Simulation summary

Crystal; Space group; System; Theory; Remark; Magnetic moment [μB/atom]; expt.
Zr-Fe-In compound Zr2FeIn3; P63/mmc; -; HSE06 hybrid DFT; not the ground state; 0.66; -
Ni-Cu compound Ni5Cu2; Immm; -; BEEF-vdW; -; 0.33; -
Rh-Co compound Rh3Co; Pm-3m; ε_[110] = -1.5%, uniaxial; PBEsol+SOC; -; 0.66; -
V4CdO10; Amm2; -; HSE06 hybrid DFT; -; 0.13; -
MnGe; P213; -; r²SCAN-L; -; 1.01; "saturation moment per atom = 0.95 μB (B20, in a saturating field, 5 K, approximate; field-induced technical saturation above about 13 T, helimagnet, magnetization curves)"
Co-Cu compound CoCu; P-3m1; at 10 GPa; MVS; -; 0.88; -
Co-Ni compound Co3Ni; P63/mmc; ε_[1-100] = -2.4%, uniaxial; DFT (PBEsol); -; 1.36; -
Mn2RuGa3; P4/mmm; -; r2SCAN meta-GGA; -; 0.00; -
Ho-Co-Cu compound HoCo3Cu2; P6/mmm; -; BEEF-vdW; -; 1.28; -
CrTe3Se8; P-3m1; -; r²SCAN+rVV10; -; 0.17; -
cesium manganese iron chloride (CsMnFeCl6); P-31c; -; SOGGA; "not the ground state; doubtful: the smearing may have much effect on the result"; 1.07; -
quaternary Heusler MnFeCoGa; -; -; WC; -; 0.76; saturation moment per atom = 0.8 μB (5 K, SQUID magnetometry)
Co8Fe4AlSi3; Pm-3m; +3% biaxial strain in the (001) plane; DFT (PBEsol); -; 1.30; -
hexagonal Mn5Ge3; P63/mcm; -1.2% biaxial strain in the (0001) plane; DFT (PBEsol); -; 1.51; unstrained Mn5Ge3 (hexagonal Mn5Si3 (D8_8) type, P63/mcm): saturation moment per atom = 1.56 μB (earlier measurement)
La2CoN3; Immm; -; optB88-vdW; -; 0.33; -
Y-Co-Zn compound Y3CoZn2; P4/mmm; at 1 GPa; r2SCAN meta-GGA; -; 0.09; -